First-principles data

In the lab, unstrained PdS (P42/m) shows a volume of 17.07 Å³/atom (diffraction).
Task: estimate the GGA-PBEsol result for PdS in P63/mmc, no. 194 (ε_biax = -1% in the (0001) plane).
Answer: volume per atom 15.6 Å³ per atom

Task: estimate the PET-MAD-S 1.6 (machine-learned potential) result for Sr2Pt4Ga3Al in P-4m2, no. 115 (uniaxial strain ε = -1% along [001]).
Answer: volume per atom 19.9 Å³ per atom